crystal; symmetry; case; method; remark; result; expt.
PbZn₂O₃ (lead zinc oxide); Immm; at a pressure of 2.5 GPa; PBEsol+U; -; theoretical minimum direct band gap 1.973 eV; -
arsenic dioxide (AsO₂); C2/c; -; GW (G0W0@r²SCAN); -; theoretical minimum direct band gap 3.958 eV; -
Ti2SnPtS8; P2/m; +0.5% biaxial strain in the (001) plane; HSE06+D3(BJ); -; theoretical minimum direct band gap 1.194 eV; -
C₄H₅F₃O₃; P1̄; at a pressure of 6 GPa; r²SCAN+D3(BJ); -; theoretical minimum direct band gap 5.358 eV; -
ScInPbCl₆ (scandium indium lead chloride); P312; under uniaxial strain of +0.5% in the [0001] direction; OFR2; -; theoretical minimum direct band gap 2.956 eV; -
P4Ta2O11; P-1; -; HSE06 hybrid DFT; -; theoretical minimum direct band gap 3.361 eV; -
Cd₈Mg₂SeSTe₈; P1; at a pressure of 1.5 GPa; DFT (PBEsol); -; theoretical minimum direct band gap 0.911 eV; -
In₂Al₆P₅As₃; P3m1; -; WC; -; theoretical minimum direct band gap 0.934 eV; -
lithium orthovanadate (Li₃VO₄); P2/c; under uniaxial strain of -3% in the [010] direction; HSE06 hybrid DFT; -; "theoretical minimum direct band gap 3.912 eV; strain energy E_s 4.542 meV/atom; applied uniaxial stress (σ > 0 for tension) -5.655 GPa"; unstrained Li3VO4 (Pmn21): optical gap 3.87 eV (single crystal, UV-visible transmission edge)
C₆H₄BrNO; P2₁; at a pressure of 2 GPa; B3LYP; -; theoretical minimum direct band gap 2.900 eV; -
SrHfTeO₆; P312; -; GW (G0W0@LDA); -; theoretical minimum direct band gap 5.298 eV; -
Y₄SSe₅; C2/m; at the lattice parameters of Sc₄SSe₅; HSE06 hybrid DFT; doubtful; theoretical minimum direct band gap 0.301 eV; -
La₆O₆SeS₂; P3̄1m; at the lattice parameters of Yb₆O₆SeS₂; r²SCAN50; -; theoretical minimum direct band gap 6.854 eV; -
Bi8O8Te3S; P4/mmm; -; HSE06 hybrid DFT; -; theoretical minimum direct band gap 1.294 eV; -
Ca₂AuP (calcium gold phosphide); R3m; -; LC-ωPBE+SOC; -; "theoretical minimum direct band gap 4.670 eV; shear modulus (VRH average) 18.63 GPa; isotropic Young's modulus in the Voigt–Reuss–Hill (VRH) scheme 47.99 GPa; single-crystal elastic constant C11 74.06 GPa; single-crystal elastic constant C12 28.43 GPa; single-crystal elastic constant C13 21.97 GPa"; -
BaLaCuS₂Se; Cmcm; -; HSE06 hybrid DFT; -; theoretical minimum direct band gap 2.348 eV; -
ytterbium(II) iodide (YbI₂); Pnnm; -; r2SCAN meta-GGA; 4f levels left out; theoretical minimum direct band gap 4.080 eV; -
PbMgLa₂O₅ (lead magnesium lanthanum oxide); Immm; at the lattice parameters of BaMgLa₂O₅; DD-r²SCANH; -; theoretical minimum direct band gap 3.509 eV; -
LaLiCdAs2; P3m1; +1.5% biaxial strain in the (0001) plane; HSE06 hybrid DFT; -; "theoretical minimum direct band gap 1.484 eV; m_h* (harmonic average over directions) 0.232 m0; strain energy E_s 3.929 meV/atom; average in-plane stress (tensile positive) 1.714 GPa"; -
Zn₂Si₂P₃Sb; C2; at the lattice parameters of Zn₂Si₂P₃As; HSE06 hybrid DFT; -; "theoretical minimum direct band gap 1.390 eV; m_h* (harmonic average over directions) 0.238 m0"; -
C₁₂H₁₀Cl₂ZnN₂O₄; P1̄; [100] axis strained by +3%, remaining dimensions unchanged; DFT-LDA; -; theoretical minimum direct band gap 2.439 eV; -
InAl₃As₃P; Amm2; sheared by +4.5% between the [100] and [001] axes; r2SCAN meta-GGA; -; theoretical minimum direct band gap 1.433 eV; -
C₂₄H₁₆N₂; P2₁/c; -; DD-r²SCANH; -; theoretical minimum direct band gap 3.220 eV; -
C₆FI₂N₃O₆; C2; at a pressure of 1 GPa; rVV10; -; theoretical minimum direct band gap 1.659 eV; -
Al₃In₃P₂As₃Sb; Pmm2; -; HSEsol; -; theoretical minimum direct band gap 1.208 eV; -
C₁₂H₁₆CdN₂Se₈; C2/m; -; r²SCAN0; -; theoretical minimum direct band gap 2.577 eV; -
Mg3S2Se; P63mc; at 2 GPa; DFT-LDA; -; theoretical minimum direct band gap 3.017 eV; -
Sr₂TeSe₂; I4/mmm; -; M08-HX; -; theoretical minimum direct band gap 4.494 eV; -
TaNbO₅ (tantalum niobium oxide); Pm; -; LAK; -; theoretical minimum direct band gap 2.969 eV; -
Rb4HfSe4; I-42m; +2.25% biaxial strain in the (001) plane; RS-DDH; -; theoretical minimum direct band gap 4.320 eV; -
KTlAu₂I₄ (potassium thallium gold iodide); I222; -; DFT-LDA; -; theoretical minimum direct band gap 2.524 eV; -
Zn₃STe₂; P3m1; -; GW (G0W0@PBE); -; theoretical minimum direct band gap 1.217 eV; -